Calculated properties

Within r²SCAN+D3(BJ)-ATM+SOC, the (100) face of BaIr$_2$As$_2$ (I4/mmm) (8.1 Å thick film) is found to have a vacuum work function of 3.55 eV. Within r²SCAN0, Cs2NaCeCl6 (Fm-3m) (remark: doubtful) is found to have a calculated maximum bandgap in the neighbourhood of the Fermi energy of 5.978 eV. In experiments on Cs2NaCeCl6 (Fm-3m), the optical gap is 3.52 eV (nanostructure, UV-vis absorption). Within r²SCAN+D3(BJ), Nb-site In (In$_{\mathrm{Nb}}$) in Ta$_2$NbMoSe$_8$ (P$\bar{6}$m2) (substituted fraction x = 1/4) (remark: doubtful: the cells may differ in a second way, such as a distortion that only some of them made, so their differences needn't come from the stated change) is found to have an average DOS within approximately ±0.4 eV of the Fermi level of 0.424 states/eV per atom. CsRbHg$_3$Sn$_2$S$_8$ (P1) was studied in MACE-MPA-0 (machine-learned potential) (remark: doubtful: it relaxed to a cell whose proportions differ from the given one's by over 8%), where its elastic Debye temperature θ$_D$ equals 97.83 K. PbNbF$_6$ (Fm$\bar{3}$m) was studied in PET-MAD-S 1.6 (machine-learned potential), where its lowest q = 0 optical phonon frequency ν$_{opt}$ (minus sign if imaginary) equals -52.43 1/cm. Within SevenNet-l3i5 (machine-learned potential), WMo$_4$Ge$_{10}$ (Fmmm) is found to have an average volume per atom of 15.4 Å³/atom. Within DFT-LDA, the (110) surface of HC2N3 (Cmc21) (7.7 Å film) is found to have an E$_{vac}$ − E$_{CBM}$ of 3.85 eV. Au-site Fe (Fe$_{\mathrm{Au}}$) in Sr$_2$CoAuN (P4/mmm) (substituted fraction x = 1/6) was studied in hybrid DFT (HSE06) (remark: doubtful: it includes the strain energy of another functional's geometry), where its substitution energy equals -0.29 eV. Co substituting for Ru in MgRu2B2 (P4/mbm) (1 in 12) was studied in HSEsol, where its average DOS within approximately ±0.4 eV of the Fermi level equals 0.212 states/eV per atom. Neutral Se on the Ga site (Se$_{\mathrm{Ga}}$) (site 1 of 4) in Ga$_4$Al$_4$Se$_7$S (P3m1) (supercell of 48 atoms) was studied in HSE06+D3(BJ) (remark: doubtful), where its net spin magnetic moment per cell equals 0.500 Bohr magnetons and its max. atomic spin moment m$_s$ equals 0.196 Bohr magnetons. CaFeNiAs$_2$ (I$\bar{4}$m2) was studied in DFT (PBEsol) (remark: not the ground state), where its average volume per atom equals 16.1 Å³/atom. Within DFT (r2SCAN), a neutral La-on-Mg antisite in MgLa7 (Fm-3m) (32-atom cell) is found to have an average outward displacement of the defect's nearest neighbors of 0.075 angstrom and a maximum host-atom displacement of 0.075 angstrom.